| crystal | symmetry | system | theory | remark | result | experimental value |
|---|---|---|---|---|---|---|
| AcZnPO | R-3m | Ba substituting for Ac, 1 in 8 | r2SCAN+rVV10 | - | computed width of the largest electronic gap close to E_F 1.221 eV; computed ε(lowest unoccupied) − ε(highest occupied) 0.000 eV | - |
| GeBi2Te4 | R-3m | Be substituting for Ge, 1 in 4 | PBE0+SOC | - | computed width of the largest electronic gap close to E_F 0.802 eV; computed ε(lowest unoccupied) − ε(highest occupied) 0.802 eV | undoped GeBi2Te4 (R-3m): band gap = 0.2 eV |
| CaTl2HgF6 | P1 | - | DD-r2SCANH | - | computed width of the largest electronic gap close to E_F 6.106 eV; computed ε(lowest unoccupied) − ε(highest occupied) 6.106 eV | - |
| monoclinic ordered Mg0.5Cd0.5Se | Cm, monoclinic | - | DFT-PBEsol | doubtful: it relaxed to a cell whose proportions differ from the given one's by over 8% | computed width of the largest electronic gap close to E_F 1.415 eV; computed ε(lowest unoccupied) − ε(highest occupied) 1.415 eV | - |
| 15R-zinc monosulfide | R3m, rhombohedral | niobium on the zinc site (site 4 of 5), with 20% niobium | DFT-HSE06 | doubtful: the moment doesn't fit the electron count, so bands are partly filled on this k-mesh | computed width of the largest electronic gap close to E_F 0.977 eV; computed ε(lowest unoccupied) − ε(highest occupied) 0.000 eV; total magnetization of the cell 1.123 μ_B; highest spin magnetic moment among all atomic sites 0.669 μ_B | undoped ZnS (β (cubic)): band gap = 3.6 eV (direct) |
| monoclinic Na2AcSbTe4 | P2/m, monoclinic | neutral tellurium antisite on the antimony site, periodic cell with 32 atoms | DFT-HSE06 | - | computed width of the largest electronic gap close to E_F 0.809 eV; computed ε(lowest unoccupied) − ε(highest occupied) 0.000 eV | - |
| Al3B2P5 | R3m | Ga substituting for Al (site 2 of 3), 1 in 9 | r2SCANh | - | computed width of the largest electronic gap close to E_F 1.691 eV; computed ε(lowest unoccupied) − ε(highest occupied) 1.691 eV | - |
| monoclinic ordered Ga0.875Al0.125P | Pm, monoclinic | - | PBE0 | - | computed width of the largest electronic gap close to E_F 2.867 eV; computed ε(lowest unoccupied) − ε(highest occupied) 2.867 eV | - |
| orthorhombic CaAgAsO4 | Cmcm, orthorhombic | neutral vacant oxygen site (site 2 of 2), periodic cell with 28 atoms | DFT-HSE06 | - | computed width of the largest electronic gap close to E_F 3.338 eV; computed ε(lowest unoccupied) − ε(highest occupied) 3.338 eV | - |
| cubic CsBaIrH6 | F-43m, cubic | palladium on the iridium site, 1 out of 8 | HSE06+SOC | - | computed width of the largest electronic gap close to E_F 2.717 eV; total magnetization of the cell 0.996 μ_B; highest spin magnetic moment among all atomic sites 0.192 μ_B; largest absolute orbital contribution to an atom's magnetic moment 0.033 μ_B | - |
| wurtzite GaP | P63mc | Ti substituting for Ga, 1 in 18 | DFT-HSE06 | doubtful | computed width of the largest electronic gap close to E_F 0.839 eV | GaP (P63mc): band gap = 2.19 eV (nanostructure, film, 10 K, photoluminescence excitation) |
| trigonal ordered CdS0.875Se0.125 | P3m1, trigonal | neutral selenium antisite on the sulfur site (site 1 of 7), periodic cell with 48 atoms | HSE12 | - | computed width of the largest electronic gap close to E_F 2.119 eV; computed ε(lowest unoccupied) − ε(highest occupied) 2.119 eV | - |